DFT results

With vdW-DF2, we obtain for Nb$_{5}$Ge$_{3}$ in I4/mcm, No. 140 an atomic volume of 18.0 Å³/atom.

In experiments on Ba2BiInS5 (Cmc21), a = 4.253, b = 18.252, c = 12.685 Å (293 K, diffraction, on the paper's own axes). Calculations on Ba$_{2}$BiInS$_{5}$ in Cmc2$_{1}$, No. 36 with r2SCAN+D4 yield a cell parameter a of 4.175 Å, a b of 18.376 Å and a unit cell dimension c of 12.841 Å.

Calculations on L21 Ni$_{2}$ZrAl with DFT-PBE yield an E$_{form}$ of -0.61 eV atom⁻¹.

Measurements on LuIr (Pm-3m) find a formation enthalpy of -171 kJ/mol (298 K, high temperature calorimetry). Calculations on B2 LuIr in Pm$\bar{3}$m, No. 221 with BEEF-vdW yield an E$_{form}$ of -0.92 eV atom⁻¹.

As measured, ScF3 (Pm-3m) has a formation enthalpy of -1629.2 kJ/mol (298 K). With optB86b-vdW, we obtain for ScF$_{3}$ in Pm$\bar{3}$m, No. 221 an E$_{form}$ of -4.08 eV atom⁻¹.

With rVV10, we obtain for PrFe4P12 in Im-3 (remark: 4f moments left out) a magnetic moment per atom of 0.00 μB per atom.

With DFT-r2SCAN, we obtain for SrMg3SiN4 in I41/a a calculated min. direct gap of 3.42 eV.

Calculations on Ruddlesden-Popper Ba$_{2}$ZrS$_{4}$ (based on the r²SCAN-rVV10 crystal structure) with PBEsol-1/2 yield a calculated min. direct gap of 1.73 eV.

Experimentally, HfB2 (P6/mmm) has a = 3.141, c = 3.47 Å (ZrB2 type, hexagonal, X-ray diffraction). With PBE+D3, we obtain for AlB2-type HfB2 in P6/mmm a cell parameter a of 3.122 Å and a unit cell dimension c of 3.455 Å.

In the lab, Be4B (P4/nmm) shows a volume of 8.00 Å³/atom (diffraction). With r2SCAN+rVV10, we obtain for Be$_{4}$B in P4/nmm, No. 129 an atomic volume of 7.8 Å³/atom.

With vdW-DF-cx, we obtain for antiferroelectric KCN (remark: in the model cell's axes, which needn't be the real crystal's) an elastic modulus C$_{11}$ of 25.4 GPa, an elastic modulus C$_{12}$ of 2.4 GPa, an elastic modulus C$_{13}$ of 18.0 GPa, an elastic modulus C$_{33}$ of 38.1 GPa, an elastic modulus C$_{44}$ of 2.5 GPa and an elastic modulus C$_{66}$ of 4.1 GPa.

Calculations on Rb$_{2}$ZrF$_{6}$ in P$\bar{3}$m1, No. 164 with BEEF-vdW (remark: without LO-TO splitting) yield a top zone-centre optical mode of 545 cm⁻¹.